Simulation summary

- SnS2, freestanding sheet, uniaxial strain ε_xx = -1.6%, x ∥ shortest lattice vector: WC IP 6.7 eV
- Co2InGaO5 (#194): PBE+U total magnetic moment per atom 0.0 μB/atom
- MnFePtNi (P4mm): DFT (PBEsol) (remark: doubtful) volume 13 Å3/atom
- L10 NiFe (P4/mmm), +3% uniaxial strain along [001], other dimensions held: r2SCAN meta-GGA density of electronic states g(E) within roughly 0.2 eV on either side of the Fermi level 0.627 states/eV per atom, Fermi-surface average of v_F 4.952 10⁵ m/s, spin polarization near E_F -52.79 %, largest on-site spin moment 2.941 μ_B, E_strain 8.021 meV per atom, uniaxial stress σ (positive in tension) 8.212 GPa [experimental value: unstrained Fe0.5Ni0.5 (alloy, Fm-3m): ordered moment = 2.6 μB (for Fe, neutron diffraction and magnetometry)]
- PbSnO3 (#99): r2SCAN meta-GGA computed energy band gap 1.8 eV [experimental value: PbSnO3 (Fd-3m): band gap = 2.8 eV (powder, UV-vis diffuse reflectance)]
- Sb4Se3SI4 (#6): r2SCAN meta-GGA computed E_g (direct) 1.663 eV
- Hf4Zr3C3N4 (I4mm), +2% uniaxial strain along [100]: PET-MAD-S 1.6 (machine-learned potential) volume 12 Å3/atom
- B31 RhGe, +1.6% [100] uniaxial strain: r2SCAN meta-GGA volume 15 Å3/atom [experimental value: unstrained RhGe (Pnma): volume = 15.01 Å³/atom (diffraction)]